DFT results

compound	space group	system	theory	remark	result	experiment
TaNbC	P3m1	(112̄0) plane strained biaxially by +3%, remaining dimensions unchanged	SevenNet-l3i5 (machine-learned potential)	-	E_strain 40.27 meV per atom; mean biaxial stress (tension positive) 13.85 GPa	-
AgCuAl	P3m1	shear strain of +6.75% between the [11̄00] and [112̄0] directions	PBEsol	-	average Fermi velocity 9.184 10⁵ m/s; E_strain 8.511 meV per atom; tangential stress 2.633 GPa	-
PtPdGe	P-62m	-	SevenNet-l3i5 (machine-learned potential)	-	volume per atom 15.8 Å³/atom	-
CsInCl₂	Cmcm	-	LDA	-	harmonic mean of the directional hole effective masses 0.618 m_0	-
Mn₂FeCo	Immm	biaxially strained by +2.4% in the (001) plane	MEAM (force field)	-	volume per atom 12.1 Å³/atom	-
SrSeS	Cc	using the BaSeS cell parameters	LDA	-	mean distance to the closest neighbouring atom 2.565 angstrom; average Sr-site bond length (8 nearest neighbors) 3.203 angstrom	-
Zr₃SiO₈	P4̄3m	-	GW (G0W0 from PBEsol)	-	calculated minimum vertical band gap 5.782 eV	-
GeSb₂SeTe₃	-	2D sheet, uniaxial ε = +2% along the shortest lattice translation	PBE0@PBE	-	calculated minimum vertical band gap 1.737 eV	-
KBSe2	Cm	at 5 GPa	PBE	-	density of states within about 0.2 eV of the Fermi energy 0.377 states/eV per atom; average Fermi velocity 3.172 10⁵ m/s	-
ordered Ge₀.₃₇₅Sn₀.₃₇₅Si₀.₂₅	Cm	pressure: 3 GPa	vdW-DF2	-	volume per atom 29.9 Å³/atom	-
FeCoPtNi	Pmmm	-	PET-OMat-S (machine-learned potential)	without LO-TO splitting	highest Γ-point phonon frequency 239 cm^-1	-
TiLuSc₂O₆	R32	-	MACE-MPA-0 (machine-learned potential)	-	lowest ω_opt(Γ) (< 0 if imaginary) -228.0 cm^-1	-
Hg₂WO₄	-	2D sheet	PBE	-	ionisation energy 6.32 eV	-
ordered In₀.₅Ga₀.₂₅Al₀.₂₅As₀.₇₅P₀.₂₅	Cm	biaxially strained by +2.4% in the (001) plane	PBE0@PBE	-	calculated minimum vertical band gap 1.619 eV	-
MnBi₂S₄	-	2D sheet	HSE06	-	largest on-site spin moment 4.478 μB	-
zinc-blende ZnSe	F4̄3m	(111) plane strained biaxially by +3%, remaining dimensions unchanged	PBE	without LO-TO splitting	highest Γ-point phonon frequency 183 cm^-1	unstrained ZnSe (zinc blende, F-43m): highest zone-centre phonon 205 cm⁻¹ (powder, 300 K, Raman scattering)
TiWCN	P3m1	-	HSE06	-	largest on-site spin moment 0.788 μB	-
SnZrSe₄	I4̄	biaxially strained by +1% in the (001) plane	HSE06@PBE	-	calculated bandgap energy 1.91 eV	-
GeHfO₄	F4̄3m	-	PBE+U	without LO-TO splitting	highest Γ-point phonon frequency 989 cm^-1	-
PTeAsSe₂	-	2D sheet, +1.5% in-plane uniaxial strain perpendicular to the shortest lattice vector	LAK	doubtful	conduction band minimum below the vacuum level 4.53 eV	-
rock-salt SrSe	Fm3̄m	-	PBEsol	-	polycrystalline shear modulus in the Voigt-Reuss-Hill approximation 29.45 GPa; isotropic Young's modulus in the Voigt–Reuss–Hill (VRH) scheme 72.92 GPa; elastic modulus C11 108.5 GPa; elastic modulus C12 15.39 GPa; elastic modulus C44 21.48 GPa	-
ordered Al₀.₇₅In₀.₂₅	I4/mmm	-	PET-OMat-S (machine-learned potential)	without LO-TO splitting	highest Γ-point phonon frequency 234 cm^-1	-
Mn₃GaP	Pm3̄m	-	PBEsol	not the ground state; doubtful: it includes the strain energy of another functional's geometry	enthalpy of formation 0.34 eV atom⁻¹	-
YSc₅N₆	P2/m	-	HSE06	-	calculated minimum vertical band gap 0.880 eV	-